- NaCaSbCl₆ (P312): MACE-MPA-0+D3(BJ) (machine-learned potential) enthalpy of formation -1.81 eV/atom
- LaAgSeSO₈ (P3m1): DFT (PBEsol) calculated band gap E_g 2.42 eV
- PbS₂ (lead(IV) sulfide) (P6₃mc): r2SCAN+rVV10 lattice constant a 3.824 Å, c-axis lattice parameter 11.49 Å, crystallographic density D_x 6.191 g/cc, average nearest-neighbor distance 2.687 Å
- ZrCu2Pb (P63/mmc): DFT (PBEsol) enthalpy of formation -0.10 eV/atom
- Sr₃TiFe₂O₉ (P4/mmm): DFT-LDA (remark: doubtful: it includes the strain energy of another functional's geometry) enthalpy of formation -2.90 eV/atom
- V₃Mn₄Si (Pmmm): r2SCAN meta-GGA (remark: doubtful) lattice constant a 3.091 Å, unit-cell parameter b 4.145 Å, c-axis lattice parameter 8.328 Å, crystallographic density D_x 6.235 g/cc, average nearest-neighbor distance 2.561 Å
- In3Te2 (R-3m): r2SCAN meta-GGA lattice constant a 4.376 Å, c-axis lattice parameter 28.02 Å, crystallographic density D_x 6.428 g/cc, average nearest-neighbor distance 3.084 Å, minimum first-shell distance around In 3.055 Å, longest In bond length in the first coordination shell 3.211 Å
- Sr₂TeSe₂ (I4/mmm), at p = 2 GPa: DFT (PBEsol) calculated band gap E_g 0.76 eV
- Nb₄Mn₄Ni₄Tl₃Ga (P4̄3m): DFT (PBEsol) (remark: not the ground state; without LO-TO splitting) highest phonon wavenumber at q = 0 (without LO–TO splitting) 228 cm-1
- Ta2Si (I4/mmm): DFT (PBEsol) bulk elastic modulus 208 GPa
- ZrTaCSn (P3m1), P3m1 order with 33% unlike pairs: vdW-DF3-opt1 (remark: doubtful: it includes the strain energy of another functional's geometry) ΔE relative to the P3̄m1 configuration -0.210 meV per atom
- Cr3Fe5 (Cmmm), +2% biaxial strain in the (001) plane: mBEEF (remark: doubtful) near-Fermi-level density of states (DOS, window half-width ≈ 0.2 eV) 0.845 states/eV per atom, spin polarization near the Fermi level -41.46 %, largest on-site spin moment 2.465 μ_B
- CCl₃F₃Ge (C2/m): r2SCAN+rVV10+SOC volume per atom 21.0 Å^3/atom
- C₂H₄FNS (P1̄): HSE06+D3 (remark: doubtful: two programs disagree under rev-vdW-DF2) volume per atom 11.6 Å^3/atom
- MnFeCo16 (C2/m): r2SCAN meta-GGA crystallographic density D_x 8.802 g/cc, average nearest-neighbor distance 2.435 Å, lattice constant a 8.292 Å, unit-cell parameter b 7.517 Å, c-axis lattice parameter 7.039 Å, cell angle beta (conventional cell) 115.0 °
- RuAl₃ (P6₃/mmc): r2SCAN meta-GGA single-crystal elastic constant C33 309.2 GPa, single-crystal elastic constant C44 67.34 GPa, ν_H 0.268, longitudinal sound velocity v_l (polycrystalline) 7.287 km/s, transverse elastic wave velocity in the polycrystal 4.101 km/s, Debye temperature from elastic constants 548.2 K
- LaYNi₄Ga₂ (P6̄m2), (0001) in-plane biaxial strain of +3.6%: DFT-LDA volume per atom 16.8 Å^3/atom
- NbSn (R3̄m): optPBE-vdW enthalpy of formation 0.15 eV/atom
- Sr2TaNbN2O4 (P4cc): mTASK average electron effective mass 0.59 m₀
- Ta₅WCr₄ (P4/mmm), at p = 3 GPa: PET-OMat-S (machine-learned potential) volume per atom 15.1 Å^3/atom
- BaPdZn3 (Pm-3m), at 2 GPa: HSEsol volume per atom 22.3 Å^3/atom
- Pd₂AuTe₆ (P3̄1m), P3̄1m configuration, 33% heteroatomic pairs: HISS (remark: doubtful: it includes the strain energy of another functional's geometry) energy relative to the P3̄1m ordering with 67% unlike pairs 7.536 meV per atom
- Sr2RhCdN (P4/mmm): WC (remark: without LO-TO splitting) highest phonon wavenumber at q = 0 (without LO–TO splitting) 765 cm-1
- LiGaSe₂ (lithium selenogallate) (Pccm): rev-vdW-DF2 volume per atom 23.5 Å^3/atom [experimental value: LiGaSe2 (Pna21): volume 22.98 Å³/atom (diffraction)]
- RbScS₂ (P6₃/mmc): LMBJ average electron effective mass 0.96 m₀
- Li2SrSnSe4 (I-42m): DFT (PBEsol) enthalpy of formation -1.14 eV/atom
- Ba₂PdCu₃Ga₄ (P4̄m2): r2SCAN meta-GGA bulk elastic modulus 39 GPa
- Na₂Se₅ (C2/m): DFT (PBEsol) volume per atom 24.1 Å^3/atom
- Cr₂HgN (Pmmn): DFT (PBEsol) volume per atom 12.7 Å^3/atom
- In5P2Sb3 (Immm), +3.38% shear strain between [100] and [001]: r2SCAN meta-GGA near-Fermi-level density of states (DOS, window half-width ≈ 0.2 eV) 0.500 states/eV per atom, strain energy E_s 2.657 meV per atom, shear stress σ_s 1.029 GPa
- In2Ga3As3Sb2 (R3m), +0.75% uniaxial strain along [0001]: optPBE-vdW strain energy E_s 0.402 meV per atom, axial stress under uniaxial loading (tensile positive) 0.630 GPa
- SrCuSeF (P4/nmm), under biaxial strain of +1.5% in the (001) plane, other dimensions fixed: HLE17 optical transition energy (median) 6.261 eV